Calculated properties

AlGaZnO4 in R3m, rhombohedral | PBEsol+D3(BJ) | softest optical mode frequency at q = 0 (negative if unstable): 102.3 cm⁻¹
ordered NbS1.5Se0.5, ultrathin sheet | DFT-PBE (remark: doubtful) | electron work function: 5.9 eV
ScBN2 in Pna21 | PET-OMAD-S (machine-learned potential) | softest optical mode frequency at q = 0 (negative if unstable): 115.7 cm⁻¹
Co2NI in P-4m2, tetragonal | DFT-PBEsol | density of states within about 0.2 eV of the Fermi energy: 1.123 states/eV per atom | ⟨vF⟩: 1.947 10⁵ m/s | isotropic shear modulus μ (Hill approximation): 12.34 GPa | E_Hill: 35.64 GPa | elastic stiffness constant C11: 149.2 GPa | elastic stiffness constant C12: 99.12 GPa
GeSc2SeTe3 in Imm2, orthorhombic, under biaxial strain of -3.6% in the (001) plane | revPBE (remark: doubtful: the gap is so narrow that the bands may be crossed or inverted) | computed band gap Eg: 0.1 eV
ScV3As5 in P-62m, hexagonal | DFT-PBE | net spin moment: 0.3 μB per atom
Sr3P4 in Fdd2, +1.5% uniaxial strain along [001] | DFT-PBEsol | cell volume per atom: 25 Å³/atom [measured: unstrained Sr3P4 (Fdd2): volume = 25.90 Å³/atom (diffraction)]
AgCuCl2 in P3m1, trigonal, under biaxial strain of +2.4% in the (0001) plane | hybrid DFT (HSE06) | computed band gap Eg: 2.1 eV
Rb2ClBr in P4mm | DFT (LDA) | harmonic mean of the directional hole effective masses: 1.157 m₀
K2In2Cr2O7 in P-3m1, trigonal | DFT (r2SCAN) | net spin moment: 0.0 μB per atom
MgBe2N2 in P-3m1, trigonal | DFT-PBEsol | ε(0): 12
TiSiO4 in F-43m, cubic | DFT-PBE (remark: without LO-TO splitting) | top zone-centre optical mode: 1053 cm⁻¹
Ga2Al2GeO8 in C2/m, monoclinic, uniaxially strained by +1% along [010], zero transverse strain | DFT-PBEsol | mean nearest-neighbour distance: 1.850 angstrom | shortest Ge–neighbor distance in the first coordination shell: 1.848 angstrom | first-shell Ge bond distance (max.): 1.954 angstrom
CaGa2Si2O8 in P-3c1, trigonal | rSCAN | computed band gap Eg: 4.4 eV
h-BN, under biaxial strain of -2% in the (0001) plane | rev-vdW-DF2 | lattice constant a: 2.460 angstrom | cell parameter along the c axis: 6.524 angstrom | density ρ: 2.411 g/cm³ | mean nearest-neighbour distance: 1.420 angstrom | shortest N–neighbor distance in the first coordination shell: 1.420 angstrom | first-shell N bond distance (max.): 1.420 angstrom [measured: unstrained BN (graphite-like, P63/mmc): density = 2.25 g/cm³ (crystal specific gravity); unstrained BN (hexagonal (B12), P63/mmc): a = 2.51, c = 6.7 Å]
Mg5ZnO6 in Cmmm, orthorhombic, at 4 gigapascals | DFT-PBEsol | computed smallest valence-to-conduction band gap at the same k-point: 4.008 eV
ordered KBeAs0.5P0.5 in P-6m2, hexagonal | DFT-PBEsol | elastic stiffness constant C13: 9.20 GPa | elastic stiffness constant C33: 71.47 GPa | elastic stiffness constant C44: 20.85 GPa
AlAgCu2 in P2/m | DFT-PBE | formation energy: 0.0 eV/atom
LaSb5O12 in R-3m, +2.4% biaxial strain in the (0001) plane | HSEsol | computed smallest valence-to-conduction band gap at the same k-point: 4.381 eV
In2Ga3AlN6 in Pm, monoclinic | PBE+D3 | electron effective mass m*: 0.10 m₀
Li7SbO6 in R3, rhombohedral | PET-OMat-S (machine-learned potential) | cell volume per atom: 10 Å³/atom [measured: volume = 9.05 Å³/atom (diffraction)]
SbTaN2O in Fmmm, orthorhombic | optB88-vdW | cell volume per atom: 13 Å³/atom
Fe2PtNi in P2/m, +1.5% biaxial strain in the (001) plane | PET-OMat-S (machine-learned potential) | strain energy Es: 6.047 meV per atom | mean in-plane stress σ∥ (positive = tensile): 4.889 GPa
Ti5Pt3Si8 in Pm | DFT (LDA) | density of states within about 0.4 eV of the Fermi energy: 0.537 states/eV per atom